LAK gives orthorhombic ScPb₂TaO₆ in Amm2 (remark: doubtful: it includes the strain energy of another functional's geometry) a formation energy per atom of -2.69 eV atom⁻¹. rev-vdW-DF2 predicts that tetragonal TaCu₂ in I4/mmm (remark: doubtful: it includes the strain energy of another functional's geometry) has a formation energy per atom of 0.11 eV atom⁻¹. SevenNet-l3i5 (machine-learned potential) predicts that tetragonal SrAg₅In in I4̄m2 has a formation energy per atom of -0.20 eV atom⁻¹. r2SCAN predicts that Rb2KIrCl6 in I4/m has a formation energy per atom of -1.66 eV atom⁻¹. vdW-DF-cx predicts that tetragonal RuCuAl in P4/nmm (remark: doubtful: it includes the strain energy of another functional's geometry) has a formation energy per atom of -0.26 eV atom⁻¹. r2SCAN gives monoclinic Bi₂LuO₄F in C2/m a formation energy per atom of -2.27 eV atom⁻¹. GAM gives MgO in P63/m a formation energy per atom of -2.18 eV atom⁻¹. Experiment gives MgO (Fm-3m) a formation enthalpy of -600 kJ/mol (powder, tabulated experimental enthalpy). r2SCAN predicts that cubic Rb₂SrCdCl₆ in Fm3̄m has a formation energy per atom of -2.16 eV atom⁻¹.